r2SCAN+rVV10 gives IrCu2Al3 [Cmmm] (+3.6% biaxial strain in the (001) plane) a theoretical energy band gap of 0.00 eV.

mBJ predicts that Al5B2N7 [R3m] has a theoretical energy band gap of 4.51 eV.

WC gives Si4Sn3Ge [#215] a theoretical energy band gap of 0.00 eV.

AM05 gives Sr2InNbO6 [#225] a theoretical energy band gap of 3.61 eV.

SCAN predicts that GaAl2Sb3 [#8] has a theoretical energy band gap of 0.77 eV.

r2SCAN+rVV10 predicts that Ag3PS4 [#31] (+1.2% biaxial strain in the (001) plane) has a theoretical energy band gap of 1.51 eV. When unstrained Ag3PS4 (Pmn21) is measured, the band gap is 2.43 eV (powder, diffuse reflectance).

PBEsol+U gives BaCaTi2O6 [P4mm] a theoretical energy band gap of 2.19 eV.

revPBE gives ZrTa2TiSi4 [Pmmm] (at 4.5 GPa) a theoretical energy band gap of 0.00 eV.

GW (G0W0 from PBE) predicts that YInSc2Al2N6 [#5] has a theoretical energy band gap of 2.65 eV.

AM05 predicts that GaInO3 [#155] (-1.5% uniaxial strain along [0001]) has a theoretical energy band gap of 1.61 eV. Experiment gives unstrained GaInO3 (β-Ga2O3 type, C2/m) a band gap of 3.3 eV (approximate).

r2SCAN meta-GGA predicts that a sheet of In3GaSe3S (-1.5% biaxial strain in its plane) has a theoretical energy band gap of 2.26 eV.

GGA-PBE predicts that Ga3AlN4 [P3m1] (-2.25% uniaxial strain along [0001]) has a theoretical energy band gap of 2.26 eV. Experimentally, Al0.25Ga0.75N (alloy) has an optical gap of 4.2 eV (film, nanostructure, 10 K, approximate absorption edge, waveguide layer in GaN quantum dot heterostructure, photoluminescence excitation).

GGA-PBEsol predicts that Ba2TiTaO6 [#123] (-2.4% biaxial strain in the (100) plane) has a theoretical energy band gap of 0.00 eV.

HSE06@PBE predicts that MgSiAs2O8 [Amm2] (-2% uniaxial strain along [010]) has a theoretical energy band gap of 4.25 eV.

AM05 predicts that NaGa4 [#139] (-0.5% uniaxial strain along [001]) has a theoretical energy band gap of 0.00 eV.

GGA-PBE predicts that SrMnO3 [#20] (+3% biaxial strain in the (001) plane, other dimensions held) (remark: not the ground state) has a theoretical energy band gap of 1.00 eV. As measured, SrMnO3 (4H hexagonal perovskite, P63/mmc) has a band gap of 2.5 eV (film, UV-Vis transmission).

GLLB-SC predicts that GeSiO4 [#5] (+0.8% biaxial strain in the (001) plane) has a theoretical energy band gap of 7.66 eV.

TPSS predicts that ReSeO6 [#191] has a theoretical energy band gap of 0.00 eV.

rev-vdW-DF2 gives GeGa2Te4 [R-3m] (at 4.5 GPa) a theoretical energy band gap of 0.00 eV.

PW91 gives Ge3Sn [#8] a theoretical energy band gap of 0.00 eV.

GLLB-SC gives a sheet of SbVC2 a theoretical energy band gap of 0.97 eV.

GGA-PBE predicts that In2HfZrSi2 [#164] has a theoretical energy band gap of 0.00 eV.

GGA-PBEsol gives BaSrTiNbO6 [#216] (on the lattice of BaSrHfNbO6) a theoretical energy band gap of 0.00 eV.

SCAN gives AgAuCd2Sb2 [#160] a theoretical energy band gap of 0.00 eV.

r2SCAN meta-GGA predicts that Cs2PdI6 [#139] has a theoretical energy band gap of 0.71 eV.

r2SCAN+D4 predicts that LiCu3O2 [#166] has a theoretical energy band gap of 1.48 eV.

HSE06@PBE gives LaYAl2O6 [#121] (at 1.5 GPa) a theoretical energy band gap of 5.46 eV.

DFT-LDA predicts that Zr3TiO8 [I-42m] has a theoretical energy band gap of 3.43 eV.

DFT-LDA gives Hf3S4Se2 [#164] a theoretical energy band gap of 0.00 eV.

GGA-PBE predicts that epsilon1-Cu3Ge (+2.4% shear strain between [001] and [100]) has a theoretical energy band gap of 0.00 eV.

GW (G0W0 from PBE) gives CuAu-ordered Ga2PAs [P-4m2] a theoretical energy band gap of 1.31 eV. In experiments on GaP0.5As0.5 (alloy, F-43m), the band gap is 2.05 eV.

r2SCAN+SOC gives Cu3Au-type La3In a theoretical energy band gap of 0.00 eV. As measured, it has a band gap of 0 eV (a metal, no gap).